DFT results

crystal & symmetry & system & observed & functional & remark & result \\
\hline
Li4SrBi2 & R-3m & - & - & r2SCAN & - & atomic volume 24 Å^3/atom \\
Sr2PtPd3 & R-3m, rhombohedral & (10-10) plane strained biaxially by +1.6%, remaining dimensions unchanged & - & PET-MAD-S 1.6 (machine-learned potential) & without LO-TO splitting & highest phonon wavenumber at q = 0 (without LO–TO splitting) 194 cm-1 \\
MgCu2GeTe4 & I-42m, tetragonal & - & - & HSE06 & - & calculated min. direct gap 1.011 eV \\
AuSn2 & Pnnm & +4.5% biaxial strain in the (010) plane & unstrained AuSn2 (Pbca): volume = 23.72 Å³/atom (diffraction) & PET-OMat-S (machine-learned potential) & doubtful: it relaxed to a cell whose proportions differ from the given one's by over 8% & atomic volume 27 Å^3/atom \\